Calculated properties

SrGeH6 (R-3m) / DFT (PBEsol) / calculated band-gap energy: 0.27 eV
Zr3Ni3Ge2Si (P-62m) / PBEsol+DMFT / calculated band-gap energy: 0.00 eV
α-Cr / TPSS / calculated band-gap energy: 0.00 eV; vs measured: band gap = 0 eV (bcc, a metal, no gap)
HfSe3 (Cmcm) / r²SCAN+D3(BJ) / calculated band-gap energy: 0.36 eV; vs measured: HfSe3 (ZrSe3 type, P21/m): optical gap = 1.02 eV (diffuse reflectance spectroscopy)
Ti2MoNi (Fm-3m) / DFT-LDA / calculated band-gap energy: 0.00 eV
Nb2MnIn (P4/mmm) / DFT-LDA / calculated band-gap energy: 0.00 eV
Mn2AlB2 MAB phase (Cmmm), +2.4% biaxial strain in the (100) plane, other dimensions held / hybrid DFT (HSE06) / calculated band-gap energy: 0.00 eV; vs measured: unstrained Mn2AlB2 (Cmmm): band gap = 0 eV (metallic, no gap)
stannite Cu2HgSnTe4, +3% biaxial strain in the (100) plane, other dimensions held / hybrid DFT (HSE06) / calculated band-gap energy: 0.16 eV
Al3B3Sb4As2 (P3m1), -0.8% biaxial strain in the (0001) plane / hybrid DFT (HSE06) / calculated band-gap energy: 0.00 eV
AlBSb2 (R3m), +2.25% biaxial strain in the (10-10) plane / TM / calculated band-gap energy: 0.00 eV
A-type Y2O3, -3% uniaxial strain along [11-20], other dimensions held / DFT (r2SCAN) / calculated band-gap energy: 4.80 eV; vs measured: unstrained Y2O3 (Ia-3): band gap = 5.6 eV (approximate value)
wurtzite-derived Mg2SbN3 / mTASK / calculated band-gap energy: 2.89 eV
SrSb4O6Br2 (I4/mmm), +1.5% biaxial strain in the (001) plane / HISS+SOC / calculated band-gap energy: 1.28 eV
Bi2Sb4SeTe8 (P3m1), +2.25% shear strain between [1-100] and [11-20] / PBE0 / calculated band-gap energy: 0.96 eV
ZrVCu2Ga4 (P4mm) / hybrid DFT (HSE06) / calculated band-gap energy: 0.00 eV
HgF (Fm-3m) / HSE06+D3(BJ) / calculated band-gap energy: 0.00 eV
K4NaLiB2P4 (Cm), at 1 GPa / r²SCANh / calculated band-gap energy: 2.65 eV
Ta2OsIr2NiZn2 (C222) / DFT (PBEsol) / calculated band-gap energy: 0.00 eV
AlSiO3 (P-31m), +1.5% biaxial strain in the (0001) plane / DFT-LDA / calculated band-gap energy: 5.02 eV
LaYScGaC (Pmmm) / TM / calculated band-gap energy: 0.00 eV
Cd6S3Se2Te (R3m) / DFT (PBEsol) / calculated band-gap energy: 0.00 eV
TiSb (P2_13) / hybrid DFT (HSE06) / calculated band-gap energy: 0.00 eV
In2Al4AsPSb4 (Cm), +2.25% shear strain between [001] and [010] / hybrid DFT (HSE06) / calculated band-gap energy: 0.26 eV
stannite BeCu2SnSe4, on the lattice of BeCu2GeSe4 / hybrid DFT (HSE06) / calculated band-gap energy: 0.75 eV